## ScGaAl$_{2}$N$_{4}$ (R3m)
PET-OMAD-S+D3(BJ) (machine-learned potential) results
mean atomic volume: 11.4 Å^3/atom

## Zn2SnO4 (I-42m)
GGA-PBEsol results
mean atomic volume: 14.2 Å^3/atom

## CaMgGa2Al (F222)
r2SCAN+SOC results
mean atomic volume: 20.8 Å^3/atom

## ordered Mg$_{0.2}$Zn$_{0.8}$O (I$\bar{4}$m2)
MACE-MPA-0 (machine-learned potential) results
mean atomic volume: 12.4 Å^3/atom

## ordered Mg$_{0.75}$Zn$_{0.25}$O (C2/m), -1.6% biaxial strain parallel to (010)
PET-OMat-S (machine-learned potential) results
mean atomic volume: 9.6 Å^3/atom

## lead zirconate (R$\bar{3}$c)
TM results
mean atomic volume: 14.2 Å^3/atom
experiment: PbZrO3 (Pbam): volume 14.25 Å³/atom (300 K, diffraction)

## BaLaAu4 (Cmmm)
HSE results
mean atomic volume: 26.8 Å^3/atom

## Cs$_{2}$KRbAu$_{2}$P$_{2}$ (Pm), 8 GPa
GGA-PBEsol results
mean atomic volume: 25.1 Å^3/atom

## SrLa$_{2}$AlC (P4/mmm)
r2SCAN+D4 results
mean atomic volume: 28.7 Å^3/atom

## HgSnAs$_{2}$ (I$\bar{4}$2d)
HSE results
mean atomic volume: 28.4 Å^3/atom

## BaLa$_{3}$Zn$_{2}$ (P4mm)
PET-OMat-S (machine-learned potential) results
mean atomic volume: 33.6 Å^3/atom

## Al$_{4}$Ge (I4/m)
r²SCAN results
mean atomic volume: 16.3 Å^3/atom

## KGaTe$_{2}$ (I4/mcm)
DFT-LDA results
mean atomic volume: 29.2 Å^3/atom

## Au$_{3}$Cu$_{5}$ (Cmmm), 9 GPa
r²SCAN results
mean atomic volume: 13.2 Å^3/atom

## Li4OBr2 (I4/mmm)
r2SCAN+D3(BJ)-ATM results
mean atomic volume: 14.6 Å^3/atom

## 2H-tungsten disulfide, 4 GPa
GFN1-xTB (tight binding) results
mean atomic volume: 16.2 Å^3/atom
experiment: WS2 (P63/mmc) at ambient pressure: volume 17.68 Å³/atom (diffraction)

## NiCu (Pm-3m)
r2SCAN+rVV10 results
mean atomic volume: 10.8 Å^3/atom

## indium(I) sulfide (Cmcm)
HSE results
mean atomic volume: 25.0 Å^3/atom

## TiIr$_{6}$Rh (Fm$\bar{3}$m)
PET-OMat-S (machine-learned potential) results
mean atomic volume: 14.5 Å^3/atom

## Au$_{2}$SiSe$_{3}$ (Cc)
DFT-LDA results
mean atomic volume: 22.0 Å^3/atom

## CdB$_{2}$PbO$_{6}$ (R$\bar{3}$), -1.2% biaxial strain parallel to (10$\bar{1}$0)
PET-OMat-S (machine-learned potential) results
mean atomic volume: 11.7 Å^3/atom

## Ti$_{3}$In (P4/mmm)
HSE results
mean atomic volume: 18.0 Å^3/atom

## Sc6Sn2N (Fm-3m)
GGA-PBEsol results
mean atomic volume: 19.5 Å^3/atom

## V$_{4}$CrFe$_{3}$ (C2)
HSE results
mean atomic volume: 11.5 Å^3/atom